Calculated properties

Measurements on SnSe (Fm-3m) find a volume of 27.27 Å³/atom (diffraction). tin selenide [No. 36] was studied in HSE06+D3, where its volume equals 25 Å3/atom.
Cu$_{2}$W$_{4}$O$_{13}$ [No. 2] was studied in r2SCAN, where its volume equals 15 Å3/atom.
Within r2SCAN, Li$_{4}$Sr$_{4}$Sb$_{3}$As [No. 26] is found to have a volume of 27 Å3/atom.
Within HSE06, AgCuZnSiSe$_{4}$ [No. 82] is found to have a volume of 23 Å3/atom.
Within r2SCAN, CsPd$_{15}$S$_{2}$ [No. 147] is found to have a volume of 18 Å3/atom.
Within r2SCAN, Al$_{4}$SiCN$_{4}$ [No. 160] is found to have a volume of 10 Å3/atom.
CdZnBe$_{2}$Te$_{4}$ [No. 82] was studied in r2SCAN, where its volume equals 27 Å3/atom.
FeGa$_{7}$N$_{8}$ [No. 156] was studied in r2SCAN, where its volume equals 11 Å3/atom.